Computed values

MoTlOCl4 (No. 5), +1% [001] uniaxial strain by r²SCAN+rVV10 => maximum atom-resolved spin moment 0.837 Bohr magnetons, ΔE vs. the undeformed cell 0.190 meV atom⁻¹, applied uniaxial stress (σ > 0 for tension) 0.314 GPa
RbKAg2Cl6 (No. 2) by r²SCAN => cell parameter along the b axis 8.207 angstrom, lattice parameter c 8.970 angstrom, density 3.210 g cm⁻³, average nearest-neighbour interatomic distance 2.537 angstrom, distance from potassium to the furthest atom in its first coordination sphere 3.534 angstrom
Ir8Ni (No. 139), 15 GPa by MACE-MPA-0 (machine-learned potential) => cell volume per atom 13.6 Å³ per atom
C18H4Cl4N4S4 (No. 2), 0.5 GPa by HSE06+D3 => unit-cell parameter a 6.077 angstrom, cell parameter along the b axis 7.801 angstrom, lattice parameter c 10.24 angstrom, density 1.955 g cm⁻³, average nearest-neighbour interatomic distance 1.365 angstrom, d_min(Cl–first shell) 1.705 angstrom; vs observed: C18H4Cl4N4S4 (P-1): a = 6.1, b = 7.63, c = 10.25 Å (single crystal, single-crystal X-ray diffraction, on the paper's own axes)
Cu4PtAl5 (No. 123) by r²SCAN => lowest ω_opt(Γ) (< 0 if imaginary) 68.40 cm-1
WO2 (C2/c) by rMS-RPBEl => N(E) within ~0.2 eV of EF 0.328 states/eV per atom
CaCu5-type YCo5, +1% [11-20] uniaxial strain by PET-OMat-S (machine-learned potential) => cell volume per atom 13.8 Å³ per atom; vs observed: unstrained YCo5 (P6/mmm): volume = 14.06 Å³/atom (diffraction)
Tl8Al (I4/mmm) by r²SCAN => bulk modulus 33 GPa
Ni3Nb2S8 (No. 164) by HSE06+D3(BJ) (remark: not the ground state) => maximum atom-resolved spin moment 1.485 Bohr magnetons
Ba2SnAs2 (No. 71) by r²SCAN => cell volume per atom 30.9 Å³ per atom
Nb2MoRu4Ag (P4/mmm), -3% biaxial strain in the (001) plane by AM05 => N(E) within ~0.2 eV of EF 0.896 states/eV per atom, average in-plane normal stress (+ tensile, − compressive) -1.638 GPa
In6MoO12 (No. 148) by PET-OMat-S (machine-learned potential) (remark: without LO-TO splitting) => ω_max(Γ) 740 cm-1